Task: estimate the HSE06 result for TiNbC2 (R3m).
Answer: lowest q = 0 optical phonon frequency ν_opt (minus sign if imaginary) 195.4 1/cm

Q: What does r2SCAN give for Al2GeS (#122)?
A: The orientationally averaged effective hole mass (harmonic average) is 0.555 m0.

Q: What does TPSS give for InIrNiSc (#216)?
A: The D(E) averaged from about 0.2 eV below to about 0.2 eV above E_F is 0.607 states/eV per atom and the ⟨v_F⟩ is 4.670 10⁵ m/s.

Task: estimate the HSE06 result for CdInSc2 (#12).
Answer: calculated energy band gap 0.00 eV

Task: estimate the HSE06 result for AgAlScZn (#216) ((001) plane strained biaxially by +2%).
Answer: lowest q = 0 optical phonon frequency ν_opt (minus sign if imaginary) 117.5 1/cm

Q: What does PBEsol give for AgPd4Y (#216)?
A: The lowest q = 0 optical phonon frequency ν_opt (minus sign if imaginary) is 59.70 1/cm, the e-ph coupling constant is 0.383 and the mean free path l_e of conduction electrons at 300 K is 5.478 nm.

Task: estimate the PBEsol result for BaSe2S (P-421m).
Answer: orientationally averaged effective hole mass (harmonic average) 0.744 m0, Hill-averaged shear modulus G_H 20.88 GPa, modulus of elasticity (Hill average) 52.48 GPa, C11 53.75 GPa and C12 34.15 GPa

Task: estimate the HSE12 result for CrS6V2 (#162).
Answer: magnetization M 0.45 μB per atom

Q: What does r2SCAN give for Ca2Au3Ga (Pmm2) (on the lattice of Ba2Au3Ga) (remark: without LO-TO splitting)?
A: The highest phonon wavenumber at q = 0 (without LO–TO splitting) is 154 1/cm.

Task: estimate the r2SCAN result for ilmenite-type magnesium metagermanate (uniaxial strain ∥ [0001]: -3%, transverse dimensions constant).
Answer: static dielectric constant 9.7
When unstrained MgGeO3 (Pbca) is measured, the static permittivity is 6.8 (polycrystal, microwave dielectric measurement).

Q: What does r2SCAN give for BaGa4Si3 (#123) (in the BaGa4Al3 lattice)?
A: The D(E) averaged from about 0.2 eV below to about 0.2 eV above E_F is 0.338 states/eV per atom.

Task: estimate the PBEsol result for AlIn5N6 (#157) (remark: doubtful: two programs disagree under PBEsol).
Answer: E_f -0.23 eV per atom

Task: estimate the MACE-MPA-0 (machine-learned potential) result for Ga2PtRh3 (#10) (+3% biaxial strain parallel to (001), zero out-of-plane strain).
Answer: elastic strain energy 32.21 meV per atom and mean in-plane normal stress in the tension-positive convention 10.86 GPa

Task: estimate the r2SCAN result for CSi3 (#156) (pressure: 10 GPa).
Answer: lattice constant a 3.298 Å, lattice parameter c 5.798 Å, calculated density 2.927 g cm⁻³, average nearest-neighbor distance ⟨d_NN⟩ 1.984 Å, shortest bond length from Si to its first coordination sphere 1.882 Å and maximum first-shell bond length around silicon 2.294 Å

Task: estimate the PBEsol+DMFT result for BaCaNiO6Sb (#216).
Answer: calculated energy band gap 0.00 eV

Q: What does SevenNet-l3i5 (machine-learned potential) give for AlAuTa2 (#139)?
A: The bulk modulus B_0 is 197 GPa.